- silver tantalate (space group C2/m, No. 12): DFT (PBEsol) cell volume per atom 13.0 A^3/atom; vs experiment: AgTaO3 (R3c): volume = 12.10 Å³/atom (diffraction)
- ordered Ta₀.₂₅Nb₀.₇₅Ni₂ (space group P3m1, No. 156), +1% biaxial strain in the (10-10) plane: PET-OMAD-S (machine-learned potential) cell volume per atom 12.6 A^3/atom
- WC-type ruthenium monoboride: HSE06 hybrid DFT cell volume per atom 9.9 A^3/atom
- SnMg₂Se₄ (space group Cmc2₁, No. 36): DFT-LDA cell volume per atom 23.1 A^3/atom
- VNiCo₄S₈ (space group R3m, No. 160), +3% biaxial strain in the (0001) plane: MACE-MPA-0 (machine-learned potential) cell volume per atom 15.3 A^3/atom
- inverse spinel ferroferric oxide, +2% uniaxial strain along [110]: r2SCAN meta-GGA cell volume per atom 10.5 A^3/atom; vs experiment: unstrained Fe3O4 (Fd-3m): volume = 10.56 Å³/atom (diffraction)
- Cu₆Ba₃SiGe₂ (space group C2/c, No. 15): PET-OMAD-S (machine-learned potential) cell volume per atom 21.2 A^3/atom
- Pb₂NaF₅ (space group I4/mmm, No. 139): vdW-DF3-opt2 cell volume per atom 17.2 A^3/atom